| Compound | Symmetry | Case | expt. | Theory | Remark | Result |
|---|---|---|---|---|---|---|
| BaMnGe | P4/nmm | at p = 4 GPa | BaMnGe (P4/nmm) at ambient pressure: volume 26.73 Å³/atom (diffraction) | WC | - | volume 21.6 Å³ per atom |
| ZrV<sub>3</sub>Co<sub>2</sub> | Fmm2 | - | - | DFT-HSE06 | - | volume 13.7 Å³ per atom |
| CsK<sub>2</sub>Au<sub>3</sub>Br<sub>6</sub> | C2/m | - | - | DFT-PBEsol | - | mean electronic relative permittivity 2.521; long-wavelength refractive index (mean over directions) 1.588 |
| AgIrS2 | R3m | - | - | r²SCAN+D3(BJ)-ATM | doubtful: it includes the strain energy of another functional's geometry | energy of formation -0.32 eV per atom |
| Sr<sub>6</sub>S<sub>5</sub>Se | C2/m | - | - | MACE-MPA-0 (machine-learned potential) | - | lowest optical phonon at the zone centre (negative if imaginary) 87.25 cm⁻¹ |
| cubic antiperovskite Ca3GeO | Pm-3m | at 8 GPa | Ca3GeO (Imma) at ambient pressure: band gap 0.8 eV (powder, diffuse reflectance) | mBJ | - | calculated smallest direct gap 0.203 eV |
| ScCuGa<sub>2</sub> | R-3m | - | - | MS-PBEl | - | volume 17.0 Å³ per atom |
| MoSi2-type Ti<sub>2</sub>Pd | I4/mmm | - | - | DFT-r2SCAN | without LO-TO splitting | top optical phonon 316 cm⁻¹ |
| BeZnSi<sub>2</sub>Sb<sub>3</sub>P | P1 | - | - | DFT-r2SCAN | - | volume 23.7 Å³ per atom |
| Ti<sub>2</sub>InSb<sub>3</sub> | P-4m2 | - | - | DFT-HSE06 | doubtful: it includes the strain energy of another functional's geometry | energy of formation -0.29 eV per atom |
| MgCuP | P6<sub>3</sub>mc | - | - | DFT (LDA) | doubtful | mean electron mass 0.32 electron masses |
| Ba<sub>5</sub>Bi<sub>2</sub>O<sub>2</sub> | P4/mmm | - | - | HISS+SOC | - | bulk modulus 40 GPa |
| AgInSnTe<sub>2</sub>Se<sub>2</sub> | P1 | - | - | PBEsol+D3(BJ) | - | calculated band gap 0.55 eV |
| Na2TiCrS4 | P2/m | on the lattice of Na2TiCrSe4 | - | WC | - | net moment 0.50 μB per atom |
| BaNi<sub>2</sub>Ge<sub>2</sub>O<sub>7</sub> | I4/mmm | - | - | MS0 | not the ground state | largest spin moment on one atom 1.704 μB |
| Ni<sub>3</sub>Ag | Pmm2 | - | - | PBEsol+DMFT | - | calculated band gap 0.00 eV |